First-principles data

| crystal | symmetry | experimental value | method | volume per atom [Å³ per atom] |
|---|---|---|---|---|
| MgCu3Al2 | P4/mmm | - | r2SCAN meta-GGA | 13.6 |
| Mg3B7O13S | I-4c2 | - | r2SCAN meta-GGA | 9.1 |
| KLaTeS | R3m | - | r²SCAN+rVV10 | 33.2 |
| RbAgCo2Cl6 | C2/c | - | r²SCAN+U+rVV10 | 25.8 |
| YMgInCl6 | P-31c | - | r²SCAN+rVV10 | 29.0 |
| Zr2TiPd4Sb4 | I-42m | - | r2SCAN meta-GGA | 22.3 |
| C16H15CdClN2O2S | P-1 | - | r²SCAN+rVV10 | 10.8 |
| Sr2Ag3GaSn4 | P-4m2 | - | r2SCAN meta-GGA | 25.3 |
| Sc2Co5Zn5 | Pmmm | - | r2SCAN meta-GGA | 14.2 |
| YZrFe4Si4 | P4/mmm | - | r2SCAN meta-GGA | 14.9 |
| Sr2CoReO6 | P2_1/c | Sr2CoReO6 (I4/m): volume 12.30 Å³/atom (diffraction) | r²SCAN+U | 12.4 |
| Cs2TaSBr5 | I4mm | - | r²SCAN+rVV10 | 33.2 |